formula & space group & case & functional & result & lab value \\
\hline
HfV(PO4)3 & No. 161 & - & r2SCAN & me* in the ab plane 5.3 m0; electron effective mass along [001] 4.6 m0 & - \\
LaRh2Ga2 intermetallic & No. 129 & - & r2SCAN & incompressibility 126 GPa & - \\
Pb3ZrTi2O9 & Pmm2 & - & r2SCAN & pressure coefficient of the band gap dE_g/dP -17.1 meV/GPa; calculated ∂Eg/∂(ln V) 1.21 eV; calculated rate of change of the minimum vertical gap with the natural logarithm of volume 0.78 eV; incompressibility K 71.1 GPa & - \\
HgS & I-43m & - & r2SCAN+rVV10 & volume 32.5 Å3/atom & HgS (F-43m): volume = 25.05 Å³/atom (diffraction) \\
La3NiIr & C2/m & - & r2SCAN & nearest-neighbour Ni–Ir distance 2.84 Å; nearest-neighbour La–Ir distance 2.88 Å & - \\
inverse Heusler Fe2NiGa & - & - & r2SCAN & nearest-neighbour spacing d(Fe–Fe) 2.48 Å; nearest-neighbour Fe–Ga distance 2.48 Å; nearest-neighbour Fe–Ni distance 2.48 Å & - \\
Sm3CuSnS7 (samarium copper tin sulfide) & No. 173 & - & r2SCAN & volume 22.2 Å3/atom & - \\
CaAgZn2 intermetallic & No. 63 & - & r2SCAN & average Bader charge of Ca 1.38 e; average Bader charge of Ag -0.80 e; average Bader charge of Zn -0.29 e & - \\
Ti2VGa intermetallic & No. 131 & - & r2SCAN & gallium 4p occupation number per atom 2.8; barycentre of the filled part of the Ga 4p band referenced to the Fermi energy -2.56 eV & - \\
HfBi2 intermetallic & No. 58 & - & r2SCAN+rVV10 & nearest-neighbour Hf–Bi distance 3.03 Å & - \\
C24H26Cl2N4O12 & P2/c & - & r2SCAN+rVV10 & carbon 2p occupation number per atom 2.5; occupied C 2p band center relative to the valence band maximum -5.14 eV; hydrogen 1s occupation number per atom 0.5; occupied H 1s band center relative to the valence band maximum -6.36 eV; oxygen 2p occupation number per atom 4.8; occupied O 2p band center relative to the valence band maximum -3.11 eV & - \\
Ir2In9 intermetallic & No. 14 & Ir-193 Mossbauer data & r2SCAN & chemical isomer shift of Ir relative to iridium metal -0.97 mm/s & - \\
TiVMoRh intermetallic & No. 216 & - & r2SCAN & rhodium 4d occupation number per atom 8.2; barycentre of the filled part of the Rh 4d band referenced to the Fermi energy -3.79 eV & - \\
Tl5Se2Cl & No. 130 & - & r2SCAN+SOC & r2SCAN-calculated gap including spin-orbit effects 0.45 eV & - \\
LiOsO4 (lithium osmium oxide) & No. 13 & Os-189 Mossbauer data & r2SCAN & isomer shift δ at the Os site referred to the iridium-189 source -1.85 mm/s & - \\
Zr6GeAs3P2 & No. 12 & - & r2SCAN & C11 286 GPa; C12 43.5 GPa; C13 52.9 GPa; C22 219 GPa; C23 120 GPa; C33 213 GPa & - \\
CsTaTeO6 & P312 & - & r2SCAN & Vzz at the Cs nucleus -11.0 ×10²¹ V/m²; Cs quadrupolar asymmetry parameter ηQ 0.00; unsigned quadrupole coupling constant (QCC) of Cs 0.909 MHz; highest ν_NQR(Cs) 0.195 MHz; Vzz at the Ta nucleus 10.8 ×10²¹ V/m²; Ta quadrupolar asymmetry parameter ηQ 0.00 & - \\
CoNi14Pt & Amm2 & - & r2SCAN & average Bader charge of Co 0.31 e; average Bader charge of Ni 0.03 e; average Bader charge of Pt -0.74 e & - \\
CaPt(BO3)2 & No. 148 & - & r2SCAN shifted to the HSE06 gap & n∞ 2.00; ion-clamped dielectric constant 4.01; real refractive index (589 nm) 2.06; Δn (long-wavelength limit) 0.186; birefringence value (Δn) at λ = 589 nm 0.215; reciprocal dispersive power 24 & - \\
Hg3PaTe2Cl6 & P21/c & - & r2SCAN+rVV10 & formation enthalpy -1.30 eV atom⁻¹ & - \\
In3AlSb4 (indium aluminum antimonide) & No. 215 & - & r2SCAN+rVV10 & nearest-neighbour Al–Sb distance 2.69 Å; nearest-neighbour In–Sb distance 2.82 Å & - \\
YScCo2Ge2 & P-3m1 & - & r2SCAN & lightness in the CIE L*a*b* color space 71; CIE a* 2; CIELAB b* 7; chroma in the CIE L*a*b* colour space 7 & - \\
Sc3MgO & Pm & - & r2SCAN & magnetic moment 0.06 μB per atom & - \\
Hf2Ag intermetallic & No. 139 & - & r2SCAN & C11 203 GPa; C12 61.4 GPa; C13 99.6 GPa; C33 158 GPa; C44 79.2 GPa; C66 49.1 GPa & - \\